Simulation summary

1. silicon-III: PBEsol volume per atom 18.0 A^3/atom; vs measured: volume = 18.26 Å³/atom (diffraction)
2. LaGaF6 (space group R-3): AM05 (remark: doubtful: the cell's symmetry or starting geometry may have kept it from a lower structure) volume per atom 18.7 A^3/atom
3. Ag$_{2}$CdSnSTe$_{3}$ (space group Cm), uniaxial [010] strain of -2%: PBEsol volume per atom 30.1 A^3/atom
4. monoclinic Ac1 Al1 Li2 S1 Se1 Te2 (space group Cm, #8): r2SCAN volume per atom 25.9 A^3/atom